Simulation summary

triclinic Cr4Al11 (No. 2), uniaxial strain ∥ [100]: +1.2%; DFT (r2SCAN); calculated band gap: 0.00 eV
Li2SrNb2O7 (I4/mmm), +1% biaxial strain in the (001) plane; GW (G0W0 from PBE); calculated E_g^dir: 3.423 eV
rhombohedral LaFeO3; DFT (PBEsol); density of electronic states g(E) within roughly 0.2 eV on either side of the Fermi level: 0.535 states/eV per atom; DOS spin polarization near E_F: -62.49 %; maximum atom-resolved spin moment: 2.402 μ_B [measured: LaFeO3 (orthorhombic perovskite, Pnma): ordered moment = 4.6 μB (for Fe)]
monoclinic SrCaNi4F12 (No. 12); DFT (r2SCAN); volume: 13.2 A^3/atom